Simulation summary

formula	space group	system	theory	remark	result	experimental value
Li2NbOsO6	R3	-	SevenNet-0 (machine-learned potential)	-	bulk modulus B0 115 GPa	-
MgZnSe2	R-3m	-2% uniaxial strain parallel to [0001]	DFT (PBEsol)	without LO-TO splitting	maximum zone-center phonon frequency (no LO-TO splitting) 289 cm-1	-
CaCd2P2	P-3m1	+1.6% uniaxial strain along [11-20]	DFT (PBEsol)	without LO-TO splitting	maximum zone-center phonon frequency (no LO-TO splitting) 255 cm-1	-
NbMoS4	P-6m2	-	GFN1-xTB (tight binding)	-	atomic volume 17.0 Å^3/atom	-
V2RuCoSi2	R-3m	biaxial ε∥ = -1%, (0001) plane	DFT-LDA	-	DOS within ~0.2 eV of EF 0.932 states/eV per atom	-
Ta3Nb2C5	C2/m	+2.4% biaxial strain in the (001) plane, other dimensions held	PET-OMat-S (machine-learned potential)	-	strain-induced change in total energy 27.42 meV per atom; direction-averaged in-plane stress σip (positive for tension) 15.34 GPa	-
Ba2Co2Al	C2	-	DFT (PBE)	-	E_f 0.17 eV/atom	-
Pd2CoNiSn2Si2	Pm	-	LAK	-	DOS within ~0.2 eV of EF 0.238 states/eV per atom	-
L12 PaIr3	-	-	DFT (PBEsol)	-	DOS within ~0.2 eV of EF 0.466 states/eV per atom; ⟨vF⟩ 6.362 10⁵ m/s	-
In2Si3O9	P63/mcm	-	HSE06@PBE	-	computed Eg^dir 4.207 eV	-
AgCu5Sn2	Pm	-	PET-OMAD-S (machine-learned potential)	-	atomic volume 14.6 Å^3/atom	-
TiNbO4	P-4m2	6 GPa	HSE06 hybrid DFT	-	computed Eg 0.00 eV	-
YSc2In2N5	R-3m	under biaxial strain of +1.6% in the (0001) plane, other dimensions fixed	DFT (PBEsol)	-	hole conductivity effective mass (directional harmonic mean) 0.418 m_0; strain-induced change in total energy 8.696 meV per atom; direction-averaged in-plane stress σip (positive for tension) 7.020 GPa	-
Pb2ZrTiO6	P4mm	biaxial ε∥ = -1.5%, (001) plane	PET-OMat-S (machine-learned potential)	-	atomic volume 14.4 Å^3/atom	-
Ge3N4	P31c	+3% biaxial strain in the (11-20) plane	HSE06@PBE	-	computed Eg 3.27 eV	-
LiSbSe2	Cm	-	DFT-LDA	-	E_f -0.64 eV/atom	-
O3-NaScO2	R-3m	+3% biaxial strain in the (0001) plane	PET-OMat-S (machine-learned potential)	-	atomic volume 12.6 Å^3/atom	unstrained NaScO2 (R-3m): volume = 11.77 Å³/atom (diffraction)
Y3GaP4	Pm-3m	-	r2SCAN meta-GGA	-	Voigt–Reuss–Hill shear modulus 47.26 GPa; E_VRH 119.7 GPa; c11 186.7 GPa; c12 34.94 GPa; c44 34.09 GPa; isotropic Poisson ratio (VRH) 0.267	-
NaBaNbBiO6	F-43m	4 GPa	DFT (PBEsol)	-	DOS within ~0.2 eV of EF 0.174 states/eV per atom	-
InGaN2	P3m1	ε = -3% along [11-20], all other strain components zero	DFT (PBEsol)	-	nearest-neighbor distance averaged over all atoms 1.973 angstrom; shortest bond length from In to its first coordination sphere 2.084 angstrom; longest center-to-vertex distance in the In coordination polyhedron 2.153 angstrom	-
B2 CoAl	-	5 GPa	revPBE	-	atomic volume 11.5 Å^3/atom	-
Li3Ti8O16	P-4m2	+3% uniaxial strain parallel to [001]	r2SCAN meta-GGA	-	computed Eg 0.00 eV	-
Y2InGa5	I4/mmm	-	DFT (PBE)	doubtful	DOS within ~0.2 eV of EF 0.381 states/eV per atom	-
Pd3Fe	Pmmn	-	MACE-MPA-0 (machine-learned potential)	-	bulk modulus B0 165 GPa	Pd3Fe (atomically ordered cubic (Cu3Au type), Pm-3m): bulk modulus = 183 GPa (high-pressure powder neutron diffraction)